Calculated properties

GGA-PBEsol gives ε-Bi2O3 (space group Pccn) (remark: doubtful) a lattice constant a of 4.935 Å. In the lab, Bi2O3 (Pccn) shows a = 4.955, b = 12.73, c = 5.585 Å (293 K, diffraction, on the paper's own axes). GGA-PBEsol predicts that GeHfNi (space group F$\bar{4}$3m) has a formation energy of -0.81 eV per atom.